[PET-MAD-S 1.6 (machine-learned potential)] ordered Hf0.25Zr0.25Ti0.5O2 (space group C222), +4.5% biaxial strain in (001), no Poisson relaxation: energy relative to the unstrained cell = 57.16 meV/atom, mean in-plane stress, positive in tension = 14.85 GPa
[PBEsol] C14 Laves phase CaLi2 (space group P63/mmc), keeping the CaMg2 lattice: elastic constant C33 = 30.11 GPa, elastic constant C44 = 6.81 GPa, Poisson's ratio (Hill average) = 0.273, longitudinal speed of sound in a polycrystal = 4.915 km/s, transverse speed of sound in a polycrystal = 2.748 km/s, elastic Debye temperature = 301.3 K
[SevenNet-l3i5 (machine-learned potential)] Ba2SnRuO6 (barium tin ruthenium oxide) (space group Fm-3m): volume = 14.2 Å³/atom
[PBE] B2 VRu: lattice constant a = 3.006 Å, density = 9.296 g/cm³, mean distance to the nearest neighbour = 2.603 Å [measured: a = 2.99 Å (diffraction)]
[PBE] ZnBeSeTe (space group P3m1): electron effective mass = 0.15 m_e
[PBE] tetragonal PbTiO3 (space group P4mm), +1.2% uniaxial strain along [001]: volume = 14.1 Å³/atom [measured: unstrained PbTiO3 (P4mm): volume 12.63 Å³/atom (diffraction)]
[MACE-MPA-0 (machine-learned potential)] ordered KTa0.5Nb0.5O3 (space group Pmm2): volume = 13.4 Å³/atom
[GFN1-xTB (tight binding)] W2Mo2S7Se (space group P3m1), -2% biaxial strain in the (0001) plane (remark: doubtful: it relaxed to a cell whose proportions differ from the given one's by over 8%): volume = 16.9 Å³/atom
[HSE06@PBE] anti-bixbyite Mg3P2: calculated smallest direct gap = 2.295 eV [measured: band gap 1.6 eV (approximate value)]
[HSE06@PBE] MgZnO2 (space group R-3m), -2% uniaxial strain along [0001]: calculated smallest direct gap = 4.934 eV [measured: MgZnO2 (alloy, P63mc): band gap 4.5 eV (film)]
[SevenNet-0 (machine-learned potential)] Sn2OF2 (space group C2/m) (remark: doubtful: it includes the strain energy of another functional's geometry): formation energy = -1.88 eV/atom
[MACE-MPA-0+D3(BJ) (machine-learned potential)] CdZnS2 (space group P3m1), +1.5% biaxial strain in the (11-20) plane: energy relative to the unstrained cell = 3.235 meV/atom, mean in-plane stress, positive in tension = 1.561 GPa